Calculated properties

ZnBi2SnO6 (R3) by r2SCAN meta-GGA (remark: without LO-TO splitting) -> ω_max(Γ) 640 cm-1
AuZnIn2 (P6_3/mmc) by DFT (PBEsol) (remark: without LO-TO splitting) -> ω_max(Γ) 178 cm-1
TiNbO4 (I-4m2), under uniaxial strain of -2% in the [001] direction by r2SCAN meta-GGA (remark: without LO-TO splitting) -> ω_max(Γ) 612 cm-1
ZrNb2W3 (P4/mmm), lattice parameters set to MoNb2W3 values by r2SCAN meta-GGA (remark: without LO-TO splitting) -> ω_max(Γ) 264 cm-1
nickel(IV) oxide (NiO2) (P6_3mc), -0.75% (0001) biaxial strain by HSE06+D3 (remark: without LO-TO splitting) -> ω_max(Γ) 730 cm-1
Ba2LaTaO6 (C2/m) by r2SCAN meta-GGA (remark: without LO-TO splitting) -> ω_max(Γ) 784 cm-1
Zn3Se2Te (Pmm2) by PET-OMat-S (machine-learned potential) (remark: without LO-TO splitting) -> ω_max(Γ) 216 cm-1
CdGa4Bi4Se (R3m), lattice parameters set to CdGa4Sb4Se values by DFT (PBEsol) (remark: without LO-TO splitting) -> ω_max(Γ) 245 cm-1
Pb3GeO8 (P-4m2) by PET-OMAD-S (machine-learned potential) (remark: without LO-TO splitting) -> ω_max(Γ) 663 cm-1
Ta5Pt (Cmmm) by DFT (PBEsol) (remark: without LO-TO splitting) -> ω_max(Γ) 189 cm-1
BaPtZn2Sn (I4mm) by HSE06 hybrid DFT (remark: without LO-TO splitting) -> ω_max(Γ) 160 cm-1
SrPdO3 (P6_322) by r2SCAN meta-GGA (remark: without LO-TO splitting) -> ω_max(Γ) 616 cm-1
Rb2NaAsF6 (Fm-3m) by r2SCAN meta-GGA (remark: without LO-TO splitting) -> ω_max(Γ) 486 cm-1
Li2AgBiBr6 (R3), +3% equibiaxial strain in (0001), other strain components zero by r2SCAN meta-GGA (remark: without LO-TO splitting) -> ω_max(Γ) 201 cm-1
BaCaSb2N2 (P-4m2) by PET-MAD-S 1.6 (machine-learned potential) (remark: without LO-TO splitting) -> ω_max(Γ) 286 cm-1
TaW3Mo4 (Pmm2) by PET-OMAD-S (machine-learned potential) (remark: without LO-TO splitting) -> ω_max(Γ) 251 cm-1
CaB2ZrS3O3 (P1) by r2SCAN meta-GGA (remark: without LO-TO splitting) -> ω_max(Γ) 1263 cm-1
LaTi2InC (P4/mmm), lattice parameters set to LaTi2AlC values by HSE06 hybrid DFT (remark: doubtful: the cells may be in different spin or electronic states, so their differences needn't come from the stated change; without LO-TO splitting) -> ω_max(Γ) 508 cm-1
Li3TaTe4 (P-43m) by r2SCAN meta-GGA (remark: without LO-TO splitting) -> ω_max(Γ) 354 cm-1
post-perovskite magnesium metasilicate, sheared by +1.12% between the [010] and [100] axes by HSE06 hybrid DFT (remark: without LO-TO splitting) -> ω_max(Γ) 837 cm-1 [lab value: unstrained MgSiO3 (R-3): highest zone-centre phonon 802 cm⁻¹ (powder, 293 K, Raman spectroscopy)]
MnCo2Sn3 (Cmmm) by HSE06 hybrid DFT (remark: doubtful: it relaxed to a cell whose proportions differ from the given one's by over 8%; without LO-TO splitting) -> ω_max(Γ) 259 cm-1
Sr2Pd (I4/mmm) by MACE-MPA-0 (machine-learned potential) (remark: without LO-TO splitting) -> ω_max(Γ) 119 cm-1
selenium(IV) oxide (SeO2) (Fdd2) by r2SCAN meta-GGA (remark: without LO-TO splitting) -> ω_max(Γ) 852 cm-1
Cd2MgSeTe2 (P3m1) by DFT (PBEsol) (remark: without LO-TO splitting) -> ω_max(Γ) 290 cm-1